At the r2SCAN+SOC level, Ti5Ge (Cmmm) shows a volume of 16.4 Å^3/atom. At the PET-OMat-S (machine-learned potential) level, cubic Fe5Rh3 (Im-3m) shows a volume of 13.2 Å^3/atom. According to PBEsol, monoclinic ordered CaBiO2I0.25Br0.75 (Cm) has a volume of 19.8 Å^3/atom. According to r2SCAN+D3(BJ)-ATM, ZrTiNb2N4 (P3m1) has a volume of 10.6 Å^3/atom. According to PBEsol, tetragonal ordered HgSe0.2Te0.8 (I-4) has a volume of 33.4 Å^3/atom. According to MACE-MPA-0 (machine-learned potential), tetragonal Ti5NiGa4 (P4/mmm) has a volume of 15.2 Å^3/atom. At the PBEsol level, Rh2Cu3Ni3Pd4 (I4/mmm) shows a volume of 12.7 Å^3/atom. According to PET-MAD-S 1.6 (machine-learned potential), tetragonal RbAgCdSe2 (I-4m2) has a volume of 27.6 Å^3/atom. At the r2SCAN+D3(BJ) level, Cd5Hg3O8 (P1) shows a volume of 14.0 Å^3/atom. According to MACE-MPA-0+D3(BJ) (machine-learned potential), orthorhombic ordered SrS0.25Te0.5Se0.25 (Cmmm) has a volume of 32.5 Å^3/atom. According to rVV10, monoclinic Pb4AtI7 (Cm) has a volume of 43.1 Å^3/atom. At the PBEsol level, TiV2WN2 (Imm2) shows a volume of 11.2 Å^3/atom. According to HSE06, Ni3Ag6In2 (C2/m) has a volume of 16.1 Å^3/atom. At the r2SCAN+D3(BJ) level, rhombohedral ordered Zr0.25Ti0.75Se2 (R-3m) shows a volume of 23.5 Å^3/atom. According to LDA, tetragonal Cs2AgPbBrCl5 (I4) has a volume of 29.0 Å^3/atom. At the HSE06 level, monoclinic ordered Ba1.5Ca0.5LaNbO6 (Pm) shows a volume of 15.6 Å^3/atom. According to PET-OMAD-S (machine-learned potential), Ag2Si4BiAs5 (P1) has a volume of 23.3 Å^3/atom. According to PBEsol, Pt3Al (Pm-3m) has a volume of 14.5 Å^3/atom. According to MACE-MPA-0 (machine-learned potential), Sc2CoSi2 (P4/mbm) has a volume of 15.8 Å^3/atom. At the LDA level, NaTaO3 (R3c) shows a volume of 11.5 Å^3/atom. When NaTaO3 (Pnma) is measured, the volume is 12.54 Å³/atom (diffraction). According to rVV10, In2PbGeTe2 (Cm) has a volume of 36.3 Å^3/atom. According to r²SCAN, tetragonal Ti2Ni2Al (P4/mbm) has a volume of 13.8 Å^3/atom. At the PBEsol level, tetragonal LaLuB4C4 (P4/m) shows a volume of 10.5 Å^3/atom. According to r²SCAN, orthorhombic RhNi3 (Pmmn) has a volume of 11.5 Å^3/atom. According to r²SCAN, hexagonal Mg3La3Ir2Au (P-62m) has a volume of 23.2 Å^3/atom. At the LDA level, triclinic ordered Mg0.2Zn0.4Hg0.4Se0.4Te0.6 (P1) shows a volume of 27.9 Å^3/atom. According to HSE06, monoclinic AgCdGaTe3 (Cc) has a volume of 32.4 Å^3/atom. According to r²SCAN, In4AlP3As2 (Imm2) has a volume of 25.6 Å^3/atom. According to PBEsol, tetragonal ScAl3Ge2Se2 (I4/mmm) has a volume of 19.4 Å^3/atom. At the MACE-MPA-0 (machine-learned potential) level, tetragonal MoNi2 (I4/mmm) shows a volume of 12.5 Å^3/atom. According to PET-OMat-S (machine-learned potential), K6Na6Bi3Sb (Cm) has a volume of 38.3 Å^3/atom. According to r²SCAN, trigonal Hf2ZrSiC4 (P3m1) has a volume of 14.6 Å^3/atom.